Computed values

1. Cs2AgCuBr6 (I4/mmm), (001)-plane biaxial strain: +3%: vdW-DF-cx volume 31.2 Å³ per atom
2. CrCo7 (P-6m2): DFT (PBEsol) (remark: doubtful) bulk modulus 236 GPa
3. ordered SbAsSe1.5Te1.5 (R3m): HSE12 computed smallest direct gap 0.545 eV
4. La6UO12 (R-3), biaxially strained by +1.5% in the (0001) plane, cell otherwise fixed: r2SCAN meta-GGA static dielectric constant 19.8
5. ordered Mo0.25W0.75Te2 (P-1): rVV10 computed band gap 0.00 eV
6. Ga4Bi3N (Pm-3m): PET-OMat-S (machine-learned potential) bulk modulus 48 GPa
7. Pb3GeSn2 (P3m1): AM05 computed band gap 0.00 eV
8. tungsten(VI) oxide (P-42_1m), uniaxially strained by -1.6% along [001]: SOGGA11 volume 14.3 Å³ per atom [lab value: unstrained WO3 (P21/c): volume 13.24 Å³/atom (diffraction)]
9. Y3ScO6 (R3): DFT (PBEsol) volume 13.5 Å³ per atom
10. LaYO3 (R-3), -0.75% biaxial strain in the (11-20) plane: PET-MAD-S 1.6 (machine-learned potential) energy relative to the unstrained cell 0.964 meV/atom, mean in-plane stress, positive in tension -1.314 GPa
11. In4AlNSb4 (R3m): SCAN+rVV10 (remark: doubtful: it includes the strain energy of another functional's geometry) formation energy -0.01 eV per atom
12. AgZnIn2 (R-3m), (0001)-plane biaxial strain: -2.4%: HSE06 hybrid DFT volume 20.2 Å³ per atom
13. Cu3AgAl3 (P1), P1 ordered phase, 42% dissimilar pairs: r2SCAN+SOC (remark: doubtful: it includes the strain energy of another functional's geometry) formation energy -0.09 eV per atom
14. Fr3RbCu4 (Pmmm): PET-MAD-S 1.6 (machine-learned potential) bulk modulus 12 GPa
15. YPd2Al (P6_3/mmc), (0001)-plane biaxial strain: +1%: r2SCAN-L density of states within about 0.2 eV of the Fermi level 0.575 states/eV per atom, energy relative to the unstrained cell 1.919 meV/atom, mean in-plane stress, positive in tension 1.783 GPa
16. tetragonal ZnV2O4, (100)-plane biaxial strain: +2%: r2SCAN meta-GGA density of states within about 0.4 eV of the Fermi level 0.460 states/eV per atom, largest spin moment on one atom 1.763 μB [lab value: unstrained ZnV2O4 (I41/amd): ordered moment 0.65 μB (for V, 1.8 K, neutron powder diffraction)]
17. Ag2PbS3 (Cmc2_1): DFT (PBEsol) volume 24.5 Å³ per atom
18. WAs (Cmcm), (001)-plane biaxial strain: -1.5%: HSE06 hybrid DFT volume 15.4 Å³ per atom
19. rutile-type zirconium dioxide: RPA@r2SCAN energy relative to the Pbcn structure 29.47 meV/atom
20. ZnLuAlSe4 (I-4): DFT (PBEsol) shear modulus (Hill average) 7.66 GPa, Young's modulus (Hill average) 20.68 GPa, elastic constant C11 54.10 GPa, elastic constant C12 21.79 GPa, elastic constant C13 27.92 GPa
21. 15R-silicon carbide, [11-20], [1-100] shear strain component = +0.75%: GFN1-xTB (tight binding) (remark: doubtful) mean electron effective mass 0.55 electron masses [lab value: unstrained SiC (15R, R3m): electron mass 1 m_e]
22. Pt4Cu3 (I4/mmm), constrained to the Au4Cu3 lattice: DFT (PBEsol) bulk modulus 144 GPa
23. C8H6Se2 (P21/c), at 1.5 GPa: HLE17 computed band gap 2.36 eV
24. cesium hydride (Fm-3m), constrained to the RbH lattice: PET-OMat-S (machine-learned potential) shear modulus (Hill average) 8.53 GPa, Young's modulus (Hill average) 22.07 GPa, elastic constant C11 43.69 GPa, elastic constant C12 4.84 GPa, elastic constant C44 4.55 GPa, Poisson's ratio (Hill average) 0.293